{"compound": "Eu3In2P4 (europium indium phosphide)", "space_group": "No. 58", "method": "vdW-DF2", "unit-cell parameter a [Å]": 6.843, "b-axis lattice constant [Å]": 16.454, "c lattice constant [Å]": 4.445, "expt.": "a = 6.699, b = 16.097, c = 4.271 Å (90 K, diffraction, on the paper's own axes)"}
{"compound": "epsilon-CoSi", "method": "HSEsol", "effective isotropic shear modulus μ [GPa]": 144, "polycrystalline elastic modulus E [GPa]": 366, "isotropic Poisson ratio ν": 0.275, "c11 [GPa]": 457, "c12 [GPa]": 178, "c13 [GPa]": 178, "expt.": "C11 345.3 GPa (single crystal, 300 K), C12 133.2 GPa (single crystal, 6.5 K, sound velocities)"}
{"compound": "SmNaP2S6", "space_group": "No. 14", "system": "based on the r2SCAN crystal structure", "method": "r²SCANh", "remark": "4f levels left out", "computed minimum direct energy gap [eV]": 3.87}
{"compound": "Li2SO4·H2O", "space_group": "No. 4", "method": "rVV10", "E_f [eV per atom]": -1.70, "expt.": "formation enthalpy -1736 kJ/mol for Li2H2SO5, or -1.799 eV/atom (298.15 K, National Bureau of Standards evaluation of thermochemical measurements)"}
{"compound": "cubic perovskite CaCsCl3", "space_group": "No. 221", "method": "DFT (PBEsol)", "E_f [eV per atom]": -2.35}
{"compound": "Ga2Na2GeS6", "space_group": "No. 43", "system": "based on the r2SCAN crystal structure", "method": "B3LYP", "computed minimum direct energy gap [eV]": 4.11, "expt.": "band gap 3.1 eV"}
{"compound": "Cs3Bi2Br9 (cesium bismuth bromide)", "space_group": "No. 164", "method": "HSE06, corrected for spin-orbit coupling", "computed bandgap energy [eV]": 2.36, "expt.": "band gap 2.54 eV (undoped)"}
{"compound": "Zr-Ir-Sn compound ZrIrSn", "space_group": "No. 190", "method": "rVV10", "volume [Å^3/atom]": 19.9, "expt.": "ZrIrSn (P-62m): volume 18.88 Å³/atom (diffraction)"}
{"compound": "CsIO3", "space_group": "R3m", "method": "DFT (PBE)", "unit-cell parameter a [Å]": 6.737, "c lattice constant [Å]": 8.459, "expt.": "a = 6.605 Å"}
{"compound": "RbOs2O6", "space_group": "Fd-3m", "method": "r²SCAN+rVV10", "E_f [eV per atom]": -1.36}
{"compound": "K2S", "space_group": "Fm-3m", "system": "on the r2SCAN+rVV10 structure", "method": "HSE06 with spin-orbit coupling", "computed bandgap energy [eV]": 3.34}
{"compound": "corundum-type Nb2Mg4O9", "method": "revPBE+D3", "ε(0)": 13.7, "expt.": "static permittivity 11 (ceramic, at microwave frequency)"}
{"compound": "sillenite Bi12SiO20", "method": "PBE0", "effective isotropic shear modulus μ [GPa]": 26.0, "polycrystalline elastic modulus E [GPa]": 68.1, "isotropic Poisson ratio ν": 0.307, "c11 [GPa]": 121, "c12 [GPa]": 27.5, "c13 [GPa]": 27.5, "expt.": "shear modulus 33 GPa, Young's modulus 84 GPa, Poisson's ratio 0.28, C11 129.8 GPa, C12 29.7 GPa (cubic, single crystal, 298 K)"}
{"compound": "calcite-type VBO3", "space_group": "No. 167", "method": "PBE+D3", "E_f [eV per atom]": -2.31}
{"compound": "chlorargyrite (AgCl)", "method": "PBE+D3", "bulk modulus [GPa]": 50, "expt.": "bulk modulus 44.2 GPa (single crystal, 298 K, from single-crystal elastic constants)"}
{"compound": "Ce6Si4S17", "space_group": "P-1", "method": "DFT-LDA", "volume [Å^3/atom]": 21.7, "expt.": "volume 23.41 Å³/atom (diffraction)"}